DFT results

[hybrid DFT (HSE06)] Ca2PCl in C2/c: calculated minimum direct band gap = 2.19 eV
[DFT (r2SCAN)] GdNi₃ in R3̄m: atomic volume = 14 Å^3/atom [lab value: volume 14.70 Å³/atom (diffraction)]
[optB86b-vdW] K4In2O3 in C2/m: density ρ = 3.46 g cm⁻³, formation energy ΔEcp relative to the most competing phases = 1 meV atom⁻¹
[r2SCAN+rVV10] CsGdTe₄ in P4/nbm: crystal elongation from the Wulff construction = 1, particle flatness (Wulff model) = 1.2, surface area fraction of the dominant form on the equilibrium crystal shape = 38 %, area-weighted mean surface energy from the Wulff construction = 0.43 J m-2, energy of formation for a particle 5 nanometres in size = -0.997 eV/atom, area fraction of {001} facets in the Wulff shape = 28 %